Formula  Space group  System  Theory  Remark  Result  experiment
Ba2SrCaTi4O12  I4/mmm, #139  (110) in-plane biaxial strain of +1%  r²SCAN+rVV10  -  theoretical Eg^dir 2.205 eV  -
TaTiCN  R3m, #160  -  SCAN  doubtful: it includes the strain energy of another functional's geometry  formation energy per atom -1.23 eV atom⁻¹  -
Pb2ZrSnO6  Cm, #8  -  r²SCAN  -  minimum distance from Pb to any other atom 2.409 Å  -
NiFe  P4/nmm, #129  P4/nmm starting geometry  EAM (force field)  doubtful: it relaxed to a cell whose proportions differ from the given one's by over 8%  volume per atom 10.7 Å³ per atom  NiFe (P4/mmm): volume 11.49 Å³/atom (diffraction)